DFT (LDA) gives SrYZn2Ga2 (space group P-3m1, trigonal) a theoretical VBM–CBM gap of 0.00 eV. DFT-r2SCAN predicts that TlAu2PO4 (space group I-42m, tetragonal) has a theoretical VBM–CBM gap of 0.85 eV. In experiments on unstrained Ga2S3 (monoclinic, Cc), the band gap is 3.05 eV (single crystal, 300 K, thermoreflectance). DFT-HSE06 predicts that Ga2S3 (gallium sesquisulfide) (space group I41md, tetragonal) (+2% [001] uniaxial strain) has a theoretical VBM–CBM gap of 3.62 eV. DFT-HSE06 gives Ba2Ru3O8 (space group C2/m, monoclinic) a theoretical VBM–CBM gap of 0.00 eV.